willemite-II Si3N4 (I-43d) / r²SCAN+rVV10 / volume 9.5 Å³/atom [experiment: Si3N4 (P63/m): volume = 10.39 Å³/atom (200 K, diffraction)]
TiWTaC3 (C2/c) / PET-OMat-S (machine-learned potential) / ω_max(Γ) of the simulation cell 705.2 cm^-1 / E − E(Imm2 ordering) 0.597 meV atom⁻¹
Ba3Si6N2O12 (P-3) / r2SCAN / hole eff. mass (directional harmonic avg.) 1.923 m_0
TiS2 (titanium disulfide) (P-3m1), (0001) in-plane biaxial strain of +3% / PBE+D3(BJ) / wavenumber of the lowest-lying optical phonon at the Brillouin zone centre (negative if imaginary) 137.2 cm^-1
BaPbAsI (Pmm2) / PBE / volume 51.5 Å³/atom
CaPbO3 (calcium metaplumbate) (I4/mcm) / MACE-MPA-0 (machine-learned potential) / volume 14.5 Å³/atom
Pb2MgSe2Te (P-3m1), uniaxial strain ∥ [0001]: +0.8% / PET-MAD-S 1.6 (machine-learned potential) / strain energy Es 0.311 meV atom⁻¹ / σ_uniaxial (tensile > 0) 0.449 GPa
ordered Sr0.5Ca0.5HfO3 (I-42m) / PBE / average electron effective mass 0.85 m_0
Ga7As2Sb5 (R3m) / PET-MAD-S 1.6 (machine-learned potential) / volume 27.2 Å³/atom
FeSbS (P2_1/c) / HSE06 / computed minimum direct band gap 1.724 eV
PtCuAl2 (Cm) / PBEsol / average DOS within approximately ±0.2 eV of the Fermi level 0.261 states/eV per atom / average vF 7.803 10⁵ m/s / Drude ħω_p (rms average over x, y and z) 5.963 eV / ρ × λ (directional average) 13.17 10⁻¹⁶ Ω m²
Sn2HfS6 (P-3m1), (0001) in-plane biaxial strain of -3% / PET-OMAD-S+D3(BJ) (machine-learned potential) / strain energy Es 20.17 meV atom⁻¹ / mean biaxial stress (tension positive) -5.465 GPa